DFT results

BaIn2O4 (Fd-3m), at 6 GPa by PBEsol -> mean atomic volume 15.2 Å³ per atom; vs experiment: BaIn2O4 (P21/c) at ambient pressure: volume = 14.68 Å³/atom (diffraction)
Li2 Mg1 N2 Zn1 (#160), +4.5% shear strain between [11-20] and [1-100] by r2SCAN -> energy relative to the unstrained structure 5.714 meV atom⁻¹, tangential stress 4.116 GPa